Calculations on the (100) surface of matlockite-type BaFCl (space group P4/nmm) (8.9 Å film) with vdW-DF-cx yield a calculated band gap of 5.75 eV. Experiment gives SnSe (orthorhombic (GeS-type, Pnma)) an ionisation energy of 4.92 eV ((100) face, XPS secondary cut-off). With LDA, we obtain for an atomically thin sheet of alpha-tin(II) selenide (2-layer stack) a VBM depth below vacuum of 4.63 eV. Calculations on Bi3Sr2Rb5 (100) (space group I4/mmm) (5.9 Å thin film) with PBEsol yield a calculated Eg (direct) of 0.324 eV. With PBEsol, we obtain for rock-salt yttrium monosulphide (space group Fm-3m) an E_form of -2.17 eV atom⁻¹. Calculations on SnGe2Si2 (space group R3m) with SevenNet-0 (machine-learned potential) yield an E_form of 0.06 eV atom⁻¹. With SevenNet-0 (machine-learned potential), we obtain for Cd substituting for Cu in CuInSTe (space group R3m) (1 in 7) an energy of substitution of -0.66 eV. Calculations on Sn2La (100) (space group Cmmm) (6.8 Å thin film) with revPBE (remark: doubtful: it includes the strain energy of another functional's geometry) yield a surface energy per unit area of 0.74 J m-2. With rev-vdW-DF2, we obtain for SnGeSb4Te8 (space group Cm) a mean atomic volume of 32.0 Å3/atom. Calculations on the (001) surface of SiGe (space group Pmma) (16.8 Å film, hydrogen-capped) with vdW-DF2 (remark: doubtful: it includes the strain energy of another functional's geometry) yield a surface formation energy with respect to the bulk and H2 molecules of 0.585 J m-2. Calculations on Mg2PbI3Br3 (space group Pm) with TPSS (remark: doubtful: it includes the strain energy of another functional's geometry) yield an E_form of -1.20 eV atom⁻¹. Calculations on PdAg3Co4 (space group R-3m) with PBEsol yield a mean atomic volume of 13.5 Å3/atom. Calculations on Al4AsSb3 (010) (space group Cm) (6.4 Å thin film) with TPSS yield an EA of 5.00 eV. With PET-OMAD-S (machine-learned potential), we obtain for Al2NP (space group P3m1) a bulk modulus B of 110 GPa. With PBE, we obtain for ZrHf2Ta2N5 (space group Imm2) a volumetric mass density of 12.82 g/cc, an average nearest-neighbor distance ⟨dNN⟩ of 2.232 Å, an a-axis length of 3.184 Å, a b of 4.501 Å, a cell parameter along the c axis of 15.91 Å and a mean interatomic distance between tantalum and its 6 nearest neighbouring atoms of 2.233 Å. Calculations on GaAl23Mo6Ti6 (space group Imm2) with PBEsol yield a density of states within about 0.4 eV of the Fermi energy of 0.612 states/eV per atom. With PBEsol+D3, we obtain for the (11-20) surface of InGaP2 (space group P3m1) (10.0 Å film) an EA of 3.85 eV. With PBE, we obtain for an atomically thin sheet of W3S4Se2 (space group Cm) (2-layer stack) (remark: doubtful) an EA of 4.51 eV. As measured, ZrTiO4 (alloy, Pbcn) has a band gap of 3.65 eV (diffuse reflectance at room temperature). Calculations on zirconium titanate (space group P2/c) with r²SCANh yield a calculated band gap of 4.11 eV. With PET-OMat-S (machine-learned potential), we obtain for neutral N_i in InMg4Sb (space group R-3m) (pure-element reservoirs, 24-atom supercell) an energy of formation of -0.14 eV. In the lab, PtTe (R-3m) shows a = 3.953, c = 19.794 Å (single crystal, 200 K, single-crystal X-ray diffraction). With PBE, we obtain for PtTe (space group R-3m) an a-axis length of 4.004 Å and a cell parameter along the c axis of 20.51 Å. With PBEsol, we obtain for Nb3B2 (100) (space group P4/mbm) (12.3 Å thin film) an average nearest-neighbor distance ⟨dNN⟩ of 2.167 Å, a film thickness measured between the outermost atomic centers of 11.09 Å and a minimum distance between any two atoms of 1.756 Å. Calculations on a neutral In vacancy in InGaAl2N4 (space group P-42m) (32-atom cell) with HSE06 (remark: doubtful) yield a calculated largest gap near EF of 1.140 eV and a calculated energy of the lowest unoccupied state relative to the highest occupied state of 1.140 eV. With PBE, we obtain for Al4Pt3 (space group C2/m) a mean atomic volume of 17.8 Å3/atom. With PBE, we obtain for NiCoGeSi (100) (space group P2_1) (13.7 Å thin film) a density of states within about 0.2 eV of the Fermi energy of 0.550 states/eV per atom.